Crystal; Space group; System; measured; Theory; Remark; Result
Cs3CuAgI; Pmma; 2 + 2 superlattice; -; r2SCAN0; -; theoretical E_g 0.93 eV
HfZrCuAgSn4; Pm; periodic 2/2 multilayer; -; DFT (PBEsol); -; atomic volume 20.1 Å³ per atom
Bi2O3; P-3m1; -; Bi2O3 (β (tetragonal)): Young's modulus = 90 GPa (490 nm film on fused quartz, (021) oriented, nanoindentation); BLYP; -; "Hill-averaged shear modulus G_H 29.30 GPa; Young's modulus (Voigt–Reuss–Hill average) 80.74 GPa; second-order elastic constant C11 166.9 GPa; second-order elastic constant C12 99.49 GPa; second-order elastic constant C13 83.00 GPa; second-order elastic constant C33 136.9 GPa"
Mo4IrRhCo2; P4/nmm; periodic 2/2 multilayer; -; DFT-LDA; -; theoretical E_g 0.00 eV
MoRh2Al3; P4/mmm; -; -; r2SCAN meta-GGA; -; "cell parameter a 2.952 Å; c lattice constant 9.525 Å; crystal density 7.655 g/cc; nearest-neighbor distance averaged over all atoms 2.594 Å; mean interatomic distance between rhodium and its 8 nearest neighbouring atoms 2.569 Å"
PbZnSe2; -; two-dimensional structure; -; HSE06 hybrid DFT; doubtful: it includes the strain energy of another functional's geometry; formation enthalpy -0.50 eV/atom
CoIrAl2; P4/mmm; 4 + 4 superlattice; -; DFT (PBEsol); -; theoretical E_g 0.00 eV
ordered BiSeI0.5Cl0.5; P3m1; periodic 1/1 multilayer; -; rVV10; doubtful: it includes the strain energy of another functional's geometry; formation enthalpy -0.66 eV/atom
SrY2Se2S2; P2/m; 1 + 1 superlattice; -; WC; doubtful: it includes the strain energy of another functional's geometry; formation enthalpy -2.06 eV/atom
Ce2AgAuGe2; P3m1; periodic 1/1 multilayer; -; MVS; -; theoretical E_g 0.00 eV
LaIr2AsSi; I4mm; -; -; r2SCAN+rVV10; -; atomic volume 17.9 Å³ per atom
EuAuAs; P63/mmc; -; -; HSE06 hybrid DFT; -; "density of states N(E) averaged over approximately E_F ± 0.4 eV 0.076 states/eV per atom; spin polarization near E_F 65.56 %; maximum site-projected spin moment 6.707 μ_B"
TaSi2; Fddd; -; TaSi2 (P6422): shear modulus = 151 GPa (295 K, resonant ultrasound spectroscopy), Young's modulus = 359 GPa (295 K, resonant ultrasound spectroscopy), Poisson's ratio = 0.19 (295 K, resonant ultrasound spectroscopy), Debye temperature = 552 K (from elastic constants by resonant ultrasound spectroscopy); PET-OMat-S (machine-learned potential); -; "Hill-averaged shear modulus G_H 122.6 GPa; Young's modulus (Voigt–Reuss–Hill average) 299.4 GPa; Hill-averaged Poisson ratio 0.221; aggregate compressional wave velocity V_P 6.198 km/s; polycrystalline shear wave velocity 3.708 km/s; θ_D^el 498.5 K"
ordered PdIn1.5Ga0.5; Pn-3m; -; -; r2SCAN meta-GGA; -; atomic volume 20.9 Å³ per atom
fergusonite YNbO4; C2/c; -; volume = 12.36 Å³/atom (diffraction); MACE-MPA-0+D3(BJ) (machine-learned potential); -; atomic volume 12.6 Å³ per atom
AuSn4Sb; R-3m; -; -; r2SCAN meta-GGA; -; formation enthalpy 0.07 eV/atom
Au2In2Sn; P3m1; -; -; DFT (PBEsol); -; density of states N(E) averaged over approximately E_F ± 0.4 eV 0.403 states/eV per atom
GeSb2Se4; -; sheet, two layers, parallel, Se over Se; -; HSE06 hybrid DFT; -; theoretical E_g 0.00 eV
FePd2Cu; P4/mmm; -; -; WC; -; magnetic moment 0.86 μB per atom
ordered GaAs0.25P0.25Sb0.5; C2/m; periodic 1/1 multilayer; -; DFT (PBEsol); -; atomic volume 20.3 Å³ per atom
Al2SeS; Cmmm; 1 + 1 superlattice; -; DFT (PBEsol); -; formation enthalpy -0.65 eV/atom
Y2CrFeIn; Pmma; periodic 2/2 multilayer; -; r2SCAN meta-GGA; -; density of states N(E) averaged over approximately E_F ± 0.4 eV 0.903 states/eV per atom
RuPtCoNi2Al3; R3m; periodic 2/2 multilayer; -; vdW-DF-cx; -; theoretical E_g 0.00 eV
Cs2HfF4Br2; C2/m; -; -; TM; doubtful: it includes the strain energy of another functional's geometry; formation enthalpy -2.97 eV/atom